PbSiGe6 (I-4), -2.25% biaxial strain parallel to (110) | DFT-r2SCAN | calculated band gap E_g 0.00 eV
TiZr2SSe5 (P3m1) | r2SCAN+rVV10 | formation energy from the elements -1.52 eV/atom
Cu3AgAl3 (P1), P1 site ordering, fraction of unlike pairs = 50% | DFT (LDA) | mean density of states in a window of roughly ±0.4 eV centred on E_F 0.294 states/eV per atom
COTe (R3m) | AFQMC | E_coh 4.319 eV/atom
RbKAgAs (P21/m) | DFT-r2SCAN (remark: doubtful) | direction-averaged hole mass m_h (harmonic mean) 2.704 m_e
tetragonal silicon disulfide, +1.2% shear deformation between [110] and [001] | DFT-HSE06 | avg. NN distance r_NN 2.135 Å | d_min(S–first shell) 2.134 Å | largest S–ligand distance in the first coordination shell 2.138 Å
Sr2FeCuO4 (C2/m), P = 3 GPa | PBE0 | calculated minimum direct energy gap 3.374 eV | maximum local spin moment 2.634 Bohr magnetons
CaAgSb (Pnma), +1% biaxial strain in the (001) plane | MVS | median energy of optical transitions 3.322 eV
Ni3Pt4Cu (P4/mmm), P = 2.5 GPa | DFT-HSE06 | magnetic moment per atom 0.58 μB per atom
Ti2V2C3 (R3m), P = 3 GPa | DFT-r2SCAN | cell volume per atom 10.5 Å³ per atom
RuCoNi2 (Imm2) | PET-OMat-S (machine-learned potential) | formation energy from the elements 0.13 eV/atom
β-lithium orthotantalate (C2/c), under uniaxial strain of +2% in the [001] direction | DFT-HSE06 | calculated minimum direct energy gap 6.295 eV | strain energy per atom 1.569 meV atom⁻¹ | σ (uniaxial, tension positive) 2.706 GPa [experimental value: unstrained Li3TaO4 (C2/c): smallest direct gap 4.85 eV (diffuse reflectance)]